{"formula": "gallium arsenide", "case": "under biaxial strain of +2% in the (110) plane", "xc": "MACE-MPA-0 (machine-learned potential)", "atomic volume [Å3/atom]": 24, "expt.": "unstrained GaAs (F-43m): volume = 22.59 Å³/atom (diffraction)"}
{"formula": "HfMoN2", "sg": "P-3m1", "xc": "MACE-MPA-0 (machine-learned potential)", "atomic volume [Å3/atom]": 11}
{"formula": "ZrHf5CN5", "sg": "P3m1", "case": "at 8 GPa", "xc": "MACE-MPA-0 (machine-learned potential)", "atomic volume [Å3/atom]": 12}
{"formula": "AuAg", "sg": "P-6m2", "xc": "PET-OMAD-S (machine-learned potential)", "atomic volume [Å3/atom]": 17}
{"formula": "VNb4C2N3", "sg": "P-6m2", "xc": "GGA-PBEsol", "atomic volume [Å3/atom]": 10}
{"formula": "CaCu5-type Co5La", "case": "under biaxial strain of -0.8% in the (11-20) plane", "xc": "GGA-PBEsol", "atomic volume [Å3/atom]": 14, "expt.": "unstrained Co5La (P6/mmm): volume = 14.96 Å³/atom (diffraction)"}
{"formula": "half-Heusler NiTiGe", "sg": "F-43m", "xc": "GGA-PBE", "atomic volume [Å3/atom]": 15}
{"formula": "B2 YZn", "sg": "Pm-3m", "xc": "GGA-PBE", "atomic volume [Å3/atom]": 23, "expt.": "volume = 22.90 Å³/atom (diffraction)"}
{"formula": "HfGeSi2O8", "sg": "P3m1", "xc": "GGA-PBE", "atomic volume [Å3/atom]": 21}
{"formula": "GaBP2", "sg": "P3m1", "case": "-2% uniaxial deformation along [0001]", "xc": "PET-MAD-S 1.6 (machine-learned potential)", "atomic volume [Å3/atom]": 16}
{"formula": "L12 Rh3Hf", "case": "at 10 GPa", "xc": "GGA-PBEsol", "atomic volume [Å3/atom]": 14, "expt.": "Rh3Hf (Pm-3m) at ambient pressure: volume = 14.96 Å³/atom (diffraction)"}
{"formula": "Ge8SSe7", "sg": "Cm", "case": "-2.25% uniaxial strain along [010]", "xc": "rev-vdW-DF2", "atomic volume [Å3/atom]": 23}
{"formula": "IrRu6", "sg": "P-3m1", "case": "at 1.5 GPa", "xc": "GFN1-xTB (tight binding)", "atomic volume [Å3/atom]": 14}
{"formula": "ordered In0.4Ga0.6As", "sg": "R3m", "case": "under biaxial strain of -1% in the (0001) plane", "xc": "GFN1-xTB (tight binding)", "atomic volume [Å3/atom]": 25}
{"formula": "NbKSe3", "sg": "R3m", "xc": "SevenNet-l3i5+D3(BJ) (machine-learned potential)", "atomic volume [Å3/atom]": 27}
{"formula": "cubic Laves phase BiAu2", "xc": "revTPSS", "atomic volume [Å3/atom]": 21, "expt.": "volume = 20.87 Å³/atom (diffraction)"}
{"formula": "ordered Sn0.5Ge0.5", "sg": "P3m1", "xc": "WC", "atomic volume [Å3/atom]": 29}
{"formula": "NiCo5Fe4", "sg": "Cmmm", "xc": "GGA-PBEsol", "atomic volume [Å3/atom]": 11}
{"formula": "LaOH", "sg": "Fddd", "case": "at 9 GPa", "xc": "r²SCAN+SOC", "atomic volume [Å3/atom]": 16}
{"formula": "TiNbN2", "sg": "P-6m2", "xc": "optB88-vdW", "atomic volume [Å3/atom]": 11}
{"formula": "GaSBr", "sg": "Pmmn", "xc": "revPBE+D3", "atomic volume [Å3/atom]": 23}
{"formula": "cubic ReO3", "sg": "Pm-3m", "case": "at 15 GPa", "xc": "SCAN", "atomic volume [Å3/atom]": 12, "expt.": "ReO3 (Pm-3m) at ambient pressure: volume = 13.02 Å³/atom (diffraction)"}
{"formula": "Ga3InO6", "sg": "Cm", "xc": "GGA-PBE", "atomic volume [Å3/atom]": 12}
{"formula": "AlB6N4As3", "sg": "Cm", "xc": "GFN1-xTB (tight binding)", "atomic volume [Å3/atom]": 10}